Simulation summary

We ran PBEsol on Pt2GaAl2 in P-3m1, trigonal and found that its intrinsic resistivity at 300 K is 7.9 μΩ cm.
When BaOs2As2 in I4/mmm, tetragonal is calculated with PBEsol, the intrinsic resistivity at 300 K is 55.2 μΩ cm.
When IrSn in P-62m, hexagonal is calculated with r²SCAN, the intrinsic resistivity at 300 K is 5.5 μΩ cm.
When CaMgAg4 in Cmmm, orthorhombic is calculated with PBEsol, the intrinsic resistivity at 300 K is 7.9 μΩ cm.
We ran PBEsol on ScAu2 in I4/mmm, tetragonal and found that its intrinsic resistivity at 300 K is 9.7 μΩ cm.
When Sc2TcIn in P4/mmm, tetragonal is calculated with PBEsol, the intrinsic resistivity at 300 K is 25.3 μΩ cm.
When K5CdP in P-6m2, hexagonal is calculated with r²SCAN, the intrinsic resistivity at 300 K is 9.4 μΩ cm.
We ran r²SCAN on RbPd2As2 in C2/m, monoclinic and found that its intrinsic resistivity at 300 K is 51.3 μΩ cm.
When L12 LaTl3 in Pm-3m, cubic is calculated with r²SCAN, the intrinsic resistivity at 300 K is 22.6 μΩ cm.
We ran PBEsol on CsCu2S2 in I4/mmm and found that its intrinsic resistivity at 300 K is 45.0 μΩ cm.
We ran r²SCAN on YNiH3 in Pm-3m, cubic and found that its intrinsic resistivity at 300 K is 61.2 μΩ cm.
When β-NbH is calculated with r²SCAN, the intrinsic resistivity at 300 K is 9.3 μΩ cm.
When ScBi in P63/mmc, hexagonal is calculated with PBEsol, the intrinsic resistivity at 300 K is 20.7 μΩ cm.
When Ba4AlGe3 in Pmm2, orthorhombic is calculated with PBEsol, the intrinsic resistivity at 300 K is 152.2 μΩ cm.
We ran PBEsol on RbC3 in P-3m1, trigonal and found that its intrinsic resistivity at 300 K is 12.9 μΩ cm.
We ran r²SCAN on C15 NaAu2 and found that its intrinsic resistivity at 300 K is 10.9 μΩ cm.
We ran r²SCAN on La2C2I in C2/m, monoclinic and found that its intrinsic resistivity at 300 K is 62.5 μΩ cm.
We ran r²SCAN on Ca2NiRhH5 in P4/mmm and found that its intrinsic resistivity at 300 K is 4.7 μΩ cm.
We ran r²SCAN on RhPdBe2 in P4/mmm, tetragonal and found that its intrinsic resistivity at 300 K is 4.8 μΩ cm.
When CoGe in P-62m, hexagonal is calculated with PBEsol, the intrinsic resistivity at 300 K is 6.2 μΩ cm. Experiment gives CoGe (P213) a resistivity of 120 μΩ cm (300 K).
We ran PBEsol on beta-ZrSi in Cmcm and found that its intrinsic resistivity at 300 K is 12.4 μΩ cm. When ZrSi (phase not stated) is measured, the resistivity is 49.4 μΩ cm (293 K).
When Pd5InSe in P4/mmm, tetragonal is calculated with r²SCAN, the intrinsic resistivity at 300 K is 32.5 μΩ cm.
When NiIrBe2 in Fm-3m, cubic is calculated with PBEsol, the intrinsic resistivity at 300 K is 3.3 μΩ cm.
We ran PBEsol on Ni2BeSi2 in P-3m1 and found that its intrinsic resistivity at 300 K is 7.0 μΩ cm.